crystal  space group  system  theory  remark  result  measured
rhombohedral Ni12TbB6  R-3m, No. 166  (10-11) slab, nonmagnetic calculation  r2SCAN  -  surface energy per unit area 2.32 J/m²  -
BaPtGe  P213  -  PBE  -  total magnetic moment per atom 0.00 μB per atom  -
Ga4Te  P-3m1  (0001) surface  r2SCAN  -  surface energy per unit area 0.04 J/m²  -
tetragonal OsSc2  I4/mmm, No. 139  -  PBE  -  ρ 7.63 g/cm^3; cohesive energy per atom 5.94 eV per atom; DOS at the Fermi level 0.35 per eV per atom  -
cubic Pt3YS4  Pm-3n, No. 223  (310) slab  r²SCAN+rVV10  -  E_vac − EF 4.99 eV  -
trigonal Al2Pt2BaLi  P-3m1, No. 164  (0001) slab  r²SCAN+rVV10  -  E_vac − EF 1.79 eV  -
orthorhombic CdNiMgLu2  Cmcm, No. 63  -  r2SCAN  -  ΔEf -0.27 eV per atom  -
hexagonal CeAsH  P63/mmc, No. 194  -  r²SCAN+rVV10  -  ΔEf -1.11 eV per atom  -
orthorhombic ZrSi2  Cmcm, No. 63  -  r²SCAN+rVV10  -  mean atomic volume 16.6 Å³ per atom  volume = 16.71 Å³/atom (diffraction)
cubic PtLa  Pm-3m, No. 221  (210) slab  r2SCAN  perhaps lowered by a distortion  surface energy per unit area 0.85 J/m²  -
KCu2Au4  P4/mmm  (001) surface  PBE  -  surface energy per unit area 0.35 J/m²  -
cubic ScH3  Fm-3m, No. 225  (111) slab  r²SCAN+rVV10  -  E_vac − EF 4.42 eV  -
orthorhombic Sn4Cu4Th3  Immm, No. 71  -  r2SCAN  -  ΔEf -0.43 eV per atom  -
orthorhombic CdSb2O6  P21212, No. 18  -  r²SCAN+rVV10  -  ρ 7.11 g/cm^3; cohesive energy per atom 4.11 eV per atom  -
LaFeGe3  I4mm  -  r2SCAN  -  ρ 7.13 g/cm^3; E_hull (compound itself excluded from the hull) 32 meV/atom; cohesive energy per atom 4.49 eV per atom; DOS at the Fermi level 0.32 per eV per atom  -
trigonal ZrBrCl  P-3m1, No. 164  -  HSE06+D3  -  total magnetic moment per atom 0.00 μB per atom  -